Computed values

According to PBEsol, MgHfPtZn (F-43m) (+1.5% biaxial strain in the (001) plane) has a density of states within about 0.2 eV of the Fermi level of 0.452 states/eV per atom, a mean Fermi velocity of 4.232 10⁵ m/s, an energy relative to the unstrained cell of 2.510 meV/atom and a mean in-plane stress, positive in tension of 1.696 GPa.
At the r²SCAN level, NbWC (P4/nmm) shows a resistivity times mean free path, ρλ (along c) of 7.579 10⁻¹⁶ Ω m².
According to HSE06+D3(BJ), BiSb3Se2Te4 (Pm) has an energy of mixing from Sb2SeTe2 and Bi2SeTe2 in the R-3m structure of 1.615 meV/atom.
According to PBEsol+DMFT, Fe3Ga (Immm) (+1% uniaxial strain along [010]) has a largest lasting moment of a d shell in the paramagnet of 1.814 μB and a largest instantaneous moment of a d shell of 2.353 μB.
According to HSE06, Cs2RbPF6 (Fm-3m) has a formation energy of -2.45 eV per atom.
At the PBEsol level, IGZO (R3m) shows a lowest optical phonon at the zone centre (negative if imaginary) of 86.69 cm⁻¹, a mean lattice thermal conductivity at 300 K of 20.88 W/(m K), a lattice thermal conductivity across the c axis at 300 K of 23.10 W/(m K), a lattice thermal conductivity along the c axis at 300 K of 16.44 W/(m K) and a mean lattice thermal conductivity at 300 K with a single isotope of each element of 21.29 W/(m K).
At the r²SCAN level, CaZn2Si2 (I4/mmm) shows a lowest optical phonon at the zone centre (negative if imaginary) of -27.18 cm⁻¹.
At the HSE06 level, SrCoS2O8 (C2/m) shows a net magnetic moment of 0.25 μB per atom.
According to GAM, CsRbAuBi (Ama2) (at the lattice parameters of CsKAuBi) has a computed smallest direct gap of 0.782 eV.
At the MACE-MPA-0 (machine-learned potential) level, Ge3Si7 (R3m) (biaxially strained by -0.75% in the (0001) plane) shows a lowest optical phonon at the zone centre (negative if imaginary) of 60.13 cm⁻¹.
According to HSE06+D3(BJ), CuBrCl (P21/m) (at the lattice parameters of AgBrCl) has a largest spin moment on one atom of 0.589 μB.
As measured, TiCo2Ge (Fm-3m) has a saturation moment per atom of 0.485 μB (L2_1 Heusler, 5 K, SQUID magnetometry). According to PBEsol, TiCo2Ge (Fm-3m) has a net magnetic moment of 0.50 μB per atom.